First-principles data

[PBEsol] trigonal Sc3InGa2N6 (P3m1): average volume per atom = 13 Å³ per atom
[PET-OMat-S (machine-learned potential)] phenacite-type germanium nitride: average volume per atom = 13 Å³ per atom
[PBE] monoclinic InAl4BN6 (Cm), at 3 GPa: average volume per atom = 11 Å³ per atom
[PBE] ScGa2AlO6 (R3), +0.5% uniaxial strain along [11-20]: average volume per atom = 10 Å³ per atom
[PBE] tetragonal ordered PbS0.5Se0.5 (P4/mmm), +1.2% biaxial strain in the (001) plane: average volume per atom = 29 Å³ per atom
[PBE+D3(BJ)] Mo3ReS5Se3 (Pm): average volume per atom = 18 Å³ per atom
[PBE] rhombohedral ordered GaP0.25As0.75 (R3m): average volume per atom = 23 Å³ per atom
[PBEsol] LaScNb2O8 (I-4), -3% uniaxial strain along [001]: average volume per atom = 12 Å³ per atom
[CHGNet 0.3.0 (machine-learned potential)] monoclinic Si2CGe (Cm), +1% biaxial strain in the (001) plane (remark: doubtful: it relaxed to a cell whose proportions differ from the given one's by over 8%): average volume per atom = 15 Å³ per atom
[MACE-MPA-0 (machine-learned potential)] ScAlO3 (Cm): average volume per atom = 11 Å³ per atom; vs experiment: ScAlO3 (Pnma): volume = 9.30 Å³/atom (283 K, diffraction)
[r2SCAN] rhombohedral Ag2Br3 (R-3c): average volume per atom = 26 Å³ per atom
[AM05] tetragonal ordered Hf0.5Zr0.5O2 (P-4m2): average volume per atom = 11 Å³ per atom
[PBEsol] cubic K2Sn2O3, +0.8% biaxial strain in the (111) plane: average volume per atom = 21 Å³ per atom; vs experiment: unstrained K2Sn2O3 (R-3m): volume = 21.28 Å³/atom (diffraction)
[PBEsol] tetragonal AgSrAs (P42/mmc): average volume per atom = 31 Å³ per atom; vs experiment: AgSrAs (P63/mmc): volume = 24.55 Å³/atom (diffraction)
[MACE-MPA-0 (machine-learned potential)] IrCu (R-3m): average volume per atom = 13 Å³ per atom
[PBE] CoRh2CuAl8 (Cmmm), -1% biaxial strain in the (100) plane: average volume per atom = 16 Å³ per atom
[LDA] monoclinic CoCdSb2S2 (Pm): average volume per atom = 20 Å³ per atom
[PBEsol] HfTi3N4 (C2/m), +1.2% biaxial strain in the (100) plane: average volume per atom = 10 Å³ per atom
[r2SCAN] monoclinic Cs4As3Cl3 (Cm): average volume per atom = 42 Å³ per atom
[r2SCAN] K2PtI6 (Fm-3m): average volume per atom = 40 Å³ per atom; vs experiment: K2PtI6 (P4/mnc): volume = 37.90 Å³/atom (diffraction)
[WC] tetragonal ordered CdSi0.5Ge0.5As2 (I-4): average volume per atom = 25 Å³ per atom
[PET-OMAD-S+D3(BJ) (machine-learned potential)] tetragonal ordered PbZr0.5Ti0.5O3 (P4mm): average volume per atom = 13 Å³ per atom
[PBEsol] InN (F-43m), -3% biaxial strain in the (001) plane: average volume per atom = 15 Å³ per atom; vs experiment: unstrained InN (P63mc): volume = 15.39 Å³/atom (diffraction)
[PBE] trigonal ordered Cd0.5Zn0.5Te (P3m1), -2.4% biaxial strain in the (0001) plane: average volume per atom = 32 Å³ per atom